DFT-HSE06 predicts that CsTiTeSe (Cc) has an average nearest-neighbor distance around Te (CN = 2) of 2.671 Å and an average nearest-neighbor distance around Se (CN = 2) of 2.451 Å.
DFT-r2SCAN gives Pd-site Zn (next to 2 Ga, 2 In and 7 Pd) in orthorhombic Pd8InGa2 (Immm) (sublattice concentration 1/24) a substitutional energy of -0.35 eV.
r2SCAN+SOC gives Zn substituting for Hg in Cu2HgSnS2Te2 (Fmm2) (1 in 4) (remark: doubtful: it includes the strain energy of another functional's geometry) a substitutional energy of -0.87 eV.
DFT-r2SCAN predicts that N-site Se in tetragonal TaMoN (P4/nmm) (doped with 6.25% selenium) has a lattice parameter a of 3.106 Å, a c lattice constant of 7.877 Å, an average distance from the impurity site to the 6 nearest atoms of 2.448 Å and a relative change in mean atomic volume of 2.713 %.
DFT-HSE06 gives a neutral Te-site vacancy (5-fold site) in tetragonal PuTe2 (P4/nmm) (periodic cell with 24 atoms) a cell spin magnetic moment of 41.86 Bohr magnetons and a largest local spin magnetic moment μ_spin of 5.181 Bohr magnetons.
HSE06+D3(BJ) gives a neutral Ta-site vacancy (next to 4 Se and 2 Te) in monoclinic Ta2Mo2Se7Te (Pm) (24-site supercell, all Δμ = 0 relative to the elemental phases) (remark: doubtful: it includes the strain energy of another functional's geometry) an E_form of 4.82 eV.
r2SCAN+D3(BJ)-ATM gives the (110) surface plane of tetragonal V5W4Ru (P4/mmm) (8.6 Å thick film) a density of states within about 0.2 eV of the Fermi energy of 0.801 states/eV per atom.
SevenNet-l3i5 (machine-learned potential) predicts that the (11-20) surface plane of rhombohedral Co3Al4 (R3m) (4.1 Å thick film) has a surface energy γ of 1.69 J/m^2.
SG4 predicts that rhombohedral BaGe7P12 (R-3) has an E_f of -0.18 eV per atom.
DFT-r2SCAN gives the (10-10) surface plane of Ti2GaC MAX phase (P63/mmc) (13.2 Å thick film) a density of states within about 0.2 eV of the Fermi energy of 0.496 states/eV per atom.
DFT-PBEsol gives Mo substituting for Ag in orthorhombic AgCNS (Pnnm) (1 in 8) a theoretical largest gap near EF of 0.419 eV and a theoretical occupied-unoccupied gap of 0.419 eV. As measured, AgCNS (C2/c) has a band gap of 3.4 eV (powder, nanostructure, diffuse reflectance).
AM05 gives C-site B in cubic Mg2Rh6C (Fm-3m) (sublattice concentration 1/4) a density of states within about 0.4 eV of the Fermi energy of 0.796 states/eV per atom.
DFT-r2SCAN gives Ta-site La in fergusonite GdTaO4 (C2/c) (sublattice concentration 1/4) a substitutional energy of 4.34 eV.
DFT-PBEsol predicts that Sn substituting for Ge in BaInGa2Ge (C2) (1 in 5) has a density of states within about 0.4 eV of the Fermi energy of 0.367 states/eV per atom.
optB88-vdW gives N-site Cl in zinc-blende InN (sublattice concentration 1/16) (remark: doubtful) a cell spin magnetic moment of 0.000 Bohr magnetons.
DFT-PBEsol gives cubic ScCoCuIn (F-43m) a density of states within about 0.2 eV of the Fermi energy of 0.769 states/eV per atom, a Fermi-surface average of vF of 3.830 10⁵ m/s, a spin polarization ratio near the Fermi energy of -7.86 %, a Hill shear modulus of 52.19 GPa, an aggregate Young's modulus Y (VRH) of 137.2 GPa and an elastic stiffness c11 of 164.5 GPa.